When GaOs (space group Pm-3m) (on the lattice of FeGa) is calculated with r2SCAN+SOC, the near-Fermi-level density of states (DOS, window half-width ≈ 0.2 eV) is 0.601 states/eV per atom.
We ran DFT-r2SCAN on Ag2AuPd5 (space group P2/m) and found that its near-Fermi-level density of states (DOS, window half-width ≈ 0.2 eV) is 0.979 states/eV per atom.
When GaPt2Mg (space group P4/mmm) is calculated with DFT-PBEsol, the near-Fermi-level density of states (DOS, window half-width ≈ 0.2 eV) is 0.228 states/eV per atom, the modulus of rigidity (Hill average) is 70.94 GPa, the polycrystalline Young's modulus (Hill) is 187.1 GPa, the elastic stiffness constant C11 is 248.0 GPa, the elastic stiffness constant C12 is 138.8 GPa and the elastic stiffness constant C13 is 135.0 GPa.
We ran DFT-PBEsol on RuKF6 (space group R-3) and found that its modulus of rigidity (Hill average) is 2.50 GPa, its polycrystalline Young's modulus (Hill) is 4.83 GPa, its elastic stiffness constant C11 is 4.45 GPa, its elastic stiffness constant C12 is -2.21 GPa, its elastic stiffness constant C13 is 1.55 GPa and its elastic stiffness constant C33 is 6.66 GPa.
When wurtzite BeO (space group P63mc) (at 4 GPa) is calculated with DFT-r2SCAN, the volumetric strain is -1.737 %.
When BiK2CsF6 (space group R3) (at 6 GPa) is calculated with DFT-r2SCAN, the lattice constant a is 6.603 angstrom, the unit-cell edge length c is 14.16 angstrom, the density is 4.976 g/cm^3, the nearest-neighbor distance averaged over all atoms is 2.327 angstrom, the shortest K–neighbor distance in the first coordination shell is 2.446 angstrom and the largest K–ligand distance in the first coordination shell is 2.570 angstrom.
When SnAlSc (space group I4/mmm) is calculated with DFT-PBEsol, the orientationally averaged unscreened plasma frequency is 3.643 eV, the Drude plasma frequency for light polarized in the basal plane is 3.596 eV, the Drude plasma energy ħω_p along the c axis is 3.736 eV, the ⟨ρλ⟩ (orientational average) is 18.26 10⁻¹⁶ Ω m², the basal-plane resistivity scaling figure of merit (ρ0λ) is 19.35 10⁻¹⁶ Ω m² and the c-axis resistivity scaling figure of merit (ρ0λ) is 16.41 10⁻¹⁶ Ω m².
We ran DFT-PBEsol on Be2Cd2S3Se (space group Amm2) (at 10 GPa) and found that its calculated lowest direct bandgap is 1.708 eV.
We ran DFT-PBEsol on Co2B (space group C2/m) and found that its net spin moment is 0.58 μB/atom. Measurements on Co2B (I4/mcm) find a net moment of 0.54 μB/atom (at a low temperature, by magnetometry, on a single crystal).
We ran DFT-HSE06 on Li4RbCsP2 (space group Pmm2) and found that its calculated band gap is 1.49 eV.
We ran HSE06+D3 on F (space group Cmce) (at 2 GPa) and found that its lattice constant a is 4.859 angstrom, its unit-cell edge length c is 6.482 angstrom, its density is 2.416 g/cm^3, its nearest-neighbor distance averaged over all atoms is 1.388 angstrom, its shortest F–neighbor distance in the first coordination shell is 1.388 angstrom and its largest F–ligand distance in the first coordination shell is 1.388 angstrom. Experimentally, F2 (solid) at ambient pressure has a density of 1.9 g/cm³.
We ran DFT-HSE06 on InKS (space group P21/m) and found that its calculated band gap is 1.41 eV.
When L12 Pt3Fe (space group Pm-3m) (+1.6% biaxial strain in the (001) plane) is calculated with MEAM (force field) (remark: not the ground state; without LO-TO splitting), the top zone-centre optical mode is 212 1/cm.
We ran DFT-r2SCAN on NaMgVO4 (space group Cmcm) and found that its lattice thermal conductivity (κxx + κyy + κzz)/3 at 300 K is 3.129 W/(m K) and its orientation-averaged phonon thermal conductivity at 300 K for isotopically pure material is 3.135 W/(m K).
When SeF4 (space group P21) is calculated with rVV10, the unit-cell parameter b is 5.310 angstrom, the density is 3.264 g/cm^3, the nearest-neighbor distance averaged over all atoms is 1.812 angstrom, the conventional unit-cell parameter β is 91.94 °, the shortest Se–neighbor distance in the first coordination shell is 1.744 angstrom and the largest Se–ligand distance in the first coordination shell is 1.916 angstrom.
We ran r2SCAN+rVV10 on TiTe2 (space group I4/mmm) and found that its minimum optical phonon frequency ω_min at the Γ point (imaginary modes negative) is -41.53 1/cm.
When TaZn5 (space group P-62m) (on the lattice of TaAu5) is calculated with DFT-PBEsol, the near-Fermi-level density of states (DOS, window half-width ≈ 0.2 eV) is 0.793 states/eV per atom, the orientationally averaged unscreened plasma frequency is 4.324 eV, the Drude plasma frequency for light polarized in the basal plane is 3.890 eV, the Drude plasma energy ħω_p along the c axis is 5.081 eV, the ⟨ρλ⟩ (orientational average) is 10.49 10⁻¹⁶ Ω m² and the basal-plane resistivity scaling figure of merit (ρ0λ) is 13.12 10⁻¹⁶ Ω m².
We ran DFT-PBEsol on ZnBAlS4 (space group I-4) and found that its CBM effective mass is 0.80 m_0.
When Al6MoZr (space group P4/mmm) is calculated with HISS, the near-Fermi-level density of states (DOS, window half-width ≈ 0.2 eV) is 0.143 states/eV per atom.
We ran vdW-DF-cx on CuTaAl6 (space group P4/mmm) (on the lattice of TiTaAl6) and found that its near-Fermi-level density of states (DOS, window half-width ≈ 0.2 eV) is 0.509 states/eV per atom.
When IrBa2H5 (space group I4mm) is calculated with DFT-r2SCAN, the minimum optical phonon frequency ω_min at the Γ point (imaginary modes negative) is 88.23 1/cm.
We ran SCAN+rVV10 on SrCsP (space group P4/nmm) and found that its CBM effective mass is 0.51 m_0.
When Cu2ZnSnSeTe3 (space group Cm) (+3% biaxial strain in the (001) plane) is calculated with DFT-r2SCAN, the near-Fermi-level density of states (DOS, window half-width ≈ 0.2 eV) is 0.060 states/eV per atom, the elastic strain energy is 9.466 meV per atom and the avg. in-plane stress (+ = tension) is 1.793 GPa.
When Al2Te3 (space group Cc) is calculated with DD-RSH-CAM, the calculated band gap is 2.33 eV. In experiments on Al2Te3 (phase not stated), the band gap is 2.4 eV.
When CdZn3Ge2O8 (space group R-3m) is calculated with DFT-r2SCAN, the minimum optical phonon frequency ω_min at the Γ point (imaginary modes negative) is 78.59 1/cm.
When ordered Sr2Zn0.5Cd0.5 (space group Cmmm) is calculated with vdW-DF-C09, the near-Fermi-level density of states (DOS, window half-width ≈ 0.4 eV) is 0.735 states/eV per atom.
We ran MACE-MPA-0 (machine-learned potential) on ScLiTe2 (space group P-3m1) and found that its volume is 26.0 Å³ per atom.
When Al4BSb5 (space group R3m) is calculated with SCAN+rVV10, the volume is 27.1 Å³ per atom.
When SrBaRbO6Cl (space group R3m) is calculated with DFT-r2SCAN, the total (electronic + ionic) dielectric constant is 10.6.
When SnGe5 (space group P-4m2) is calculated with DFT-r2SCAN, the near-Fermi-level density of states (DOS, window half-width ≈ 0.4 eV) is 0.043 states/eV per atom.
We ran DFT-HSE06 on Sn2YIn (space group P4/mmm) and found that its bulk modulus is 61 GPa.
When PtCa2H4 (space group I4/mmm) is calculated with WC, the calculated lowest direct bandgap is 0.601 eV.